Computed values

Q: What does TPSS give for Ge2PbC3 (space group P3m1, trigonal)?
A: The near-Fermi-level density of states (DOS, window half-width ≈ 0.2 eV) is 0.167 states/eV per atom.

Q: What does MACE-MPA-0 (machine-learned potential) give for Mn4Se3Te (space group Pmm2, orthorhombic)?
A: The lowest zone-center optical phonon frequency (negative if imaginary) is 55.88 1/cm.

Q: What does EAM (force field) give for L12 TiPt3 (space group Pm-3m)?
A: The volume per atom is 15.5 Å^3/atom.
Measurements on it find a volume of 14.80 Å³/atom (diffraction).

Q: What does PBE give for cotunnite-type ZrO2 (space group Pnma)?
A: The ΔH_f is -3.28 eV/atom.
Measurements on ZrO2 (phase not stated) find a formation enthalpy of -1080 kJ/mol (298 K).